{"formula": "CdZnSeTe", "sg": "P3m1", "case": "(11-20) surface, 6.4 Å film", "xc": "LAK", "CBM depth below vacuum [eV]": 3.44}
{"formula": "HfZr2N3 (10-10) surface", "sg": "P-3m1, #164", "case": "11.1 Å thick film", "xc": "DFT-PBEsol", "surface energy σ [J/m²]": 2.79}
{"formula": "Li2AgAl", "sg": "F-43m", "case": "(110) surface, 4.4 Å film", "xc": "PBE+D4", "density of electronic states g(E) within roughly 0.2 eV on either side of the Fermi level [states/eV per atom]": 0.326}
{"formula": "GeSi5N8", "sg": "Pm, #6", "case": "neutral N-site vacancy (site 8 of 8), 28-atom simulation cell, with respect to the elemental phases", "xc": "DFT-PBEsol", "remark": "doubtful", "formation enthalpy [eV]": 5.62}
{"formula": "KMgScN2", "sg": "P-4m2, #115", "case": "Mg-site Bi, 1 in every 8 substituted", "xc": "MACE-MPA-0 (machine-learned potential)", "substitutional energy [eV]": 2.64}
{"formula": "WC-type niobium nitride", "case": "neutral N-site vacancy, supercell size: 36 atoms, chemical potential limit: Nb-rich", "xc": "DFT-PBE", "formation enthalpy [eV]": 1.94}
{"formula": "AlGaN2 (1 0 0) surface", "sg": "P-4m2, #115", "case": "7.9 Å thick film", "xc": "r2SCAN+D3(BJ)", "surface energy σ [J/m²]": 2.53}
{"formula": "Zr2SiGe (0 1 0) surface", "sg": "P2_1/m, #11", "case": "7.7 Å thick film", "xc": "rev-vdW-DF2", "workfunction [eV]": 3.80}
{"formula": "MgZn3O4", "sg": "Pm", "xc": "HSEsol", "calculated bandgap [eV]": 2.92, "experiment": "MgZn3O4 (alloy, P63mc): band gap 3.83 eV (film, optical absorption)"}
{"formula": "FeSbAs", "sg": "Pmn21", "case": "(100) surface, 7.6 Å film", "xc": "PBEsol+U", "remark": "doubtful: it includes the strain energy of another functional's geometry", "surface energy σ [J/m²]": 1.42}
{"formula": "ScAlP2", "sg": "P3m1, #156", "xc": "DFT-PBEsol", "cell length a [Å]": 3.999, "c-axis length [Å]": 6.608}
{"formula": "InGaS2", "sg": "R3m", "case": "neutral Ga vacancy, 28-atom cell", "xc": "PBE+D3(BJ)", "average outward breathing displacement of the defect's nearest neighbours [Å]": -0.540, "largest host-atom relaxation distance [Å]": 1.228}
{"formula": "TaWSe4", "sg": "P-6m2, #187", "case": "Se-site Bi (next to 3 Ta), 25% Bi substitution", "xc": "DFT-PBEsol", "density of electronic states g(E) within roughly 0.4 eV on either side of the Fermi level [states/eV per atom]": 0.229}
{"formula": "alpha-germanium selenide", "sg": "Pnma, #62", "case": "two-dimensional structure, 2 layers thick", "xc": "DFT (LDA)", "CBM depth below vacuum [eV]": 3.85, "experiment": "GeSe (Pnma): electron affinity 4.27 eV (ionisation energy less the band gap)"}
{"formula": "CdZnSnO4", "sg": "Pmma", "xc": "PBE+D3(BJ)", "cell volume per atom [Å^3/atom]": 13.3}
{"formula": "WVSe2Te2", "sg": "P-6m2, #187", "xc": "optB88-vdW", "density of electronic states g(E) within roughly 0.4 eV on either side of the Fermi level [states/eV per atom]": 0.325, "degree of spin polarisation around E_F [%]": -24.90, "largest atomic spin magnetic moment [Bohr magnetons]": 0.904}
{"formula": "Ge2CO2", "sg": "I-4m2, #119", "case": "two-dimensional structure, 2 layers thick", "xc": "PBE+D3", "remark": "doubtful", "hole effective mass (harmonic mean over directions) [m₀]": 0.612}
{"formula": "In7As6Sb", "sg": "R3m, #160", "xc": "PET-OMat-S (machine-learned potential)", "K_0 [GPa]": 47}
{"formula": "HfZrS3Te", "sg": "P3m1, #156", "case": "Hf-site Ta, 1 in every 4 substituted", "xc": "r2SCAN+D3(BJ)", "remark": "doubtful", "density of electronic states g(E) within roughly 0.4 eV on either side of the Fermi level [states/eV per atom]": 0.273}
{"formula": "MgSiN2", "case": "(110) film, about 10 Å thick (on the ordered crystal's own axes)", "xc": "DFT-PBEsol", "CBM depth below vacuum [eV]": 2.73}
{"formula": "titanium dioxide(B)", "sg": "C2/m, #12", "case": "(0 0 1) surface plane, 12.7 Å thick film", "xc": "DFT-PBE", "surface energy σ [J/m²]": 0.39, "experiment": "TiO2 (rutile, P42/mnm): mean surface energy 2.2 J/m² (surface enthalpy)"}
{"formula": "Ti2CoAl3 (1 1 0) surface", "sg": "P4mm, #99", "case": "6.1 Å thick film", "xc": "DFT-PBEsol", "surface energy σ [J/m²]": 1.79}
{"formula": "HfNi2Si2", "sg": "I4/mmm", "case": "neutral Hf vacancy, 25-atom cell, from the pure elements", "xc": "PET-OMat-S (machine-learned potential)", "formation enthalpy [eV]": 3.74}
{"formula": "Ni3CuAl4", "sg": "P4/mmm, #123", "case": "Ni-site Li (site 2 of 3), 1 in every 12 substituted", "xc": "DFT-PBE", "remark": "doubtful: it includes the strain energy of another functional's geometry", "substitutional energy [eV]": 1.07}
{"formula": "In2GaP3 (1 0 0) surface", "sg": "I-4m2, #119", "case": "8.1 Å thick film", "xc": "DFT-PBE", "ionization potential [eV]": 5.11}
{"formula": "CdIn3", "sg": "P6_3/mmc, #194", "xc": "PET-OMat-S (machine-learned potential)", "cell volume per atom [Å^3/atom]": 26.6}
{"formula": "Ga2NP", "sg": "R3m", "xc": "DFT-PBE", "E_f [eV per atom]": -0.18}
{"formula": "ScAl5N6", "sg": "R3, #146", "case": "N-site O (site 4 of 4), 1 in every 12 substituted", "xc": "DFT-r2SCAN", "remark": "doubtful: it includes the strain energy of another functional's geometry", "substitutional energy [eV]": 0.21}
{"formula": "Pt3TeSSe4", "sg": "Cm, #8", "case": "Se-site Bi (site 1 of 4), 1 in every 12 substituted", "xc": "r2SCAN+D3(BJ)", "density of electronic states g(E) within roughly 0.4 eV on either side of the Fermi level [states/eV per atom]": 0.215}
{"formula": "Ca2Mg4AsN3", "sg": "P1, #1", "case": "Ca-site Na (5-fold site), 1 in every 6 substituted", "xc": "DFT-PBE", "remark": "doubtful", "total spin magnetic moment of the cell [Bohr magnetons]": 0.333, "largest atomic spin magnetic moment [Bohr magnetons]": 0.056}
{"formula": "TiZrNTe2", "case": "Zr-site Hf in a sheet, 1 in every 7 substituted", "xc": "r2SCAN+D3(BJ)", "density of electronic states g(E) within roughly 0.4 eV on either side of the Fermi level [states/eV per atom]": 0.412}
{"formula": "CsKAg2O2", "sg": "Immm, #71", "xc": "DFT (LDA)", "conduction-band effective mass [m₀]": 0.49}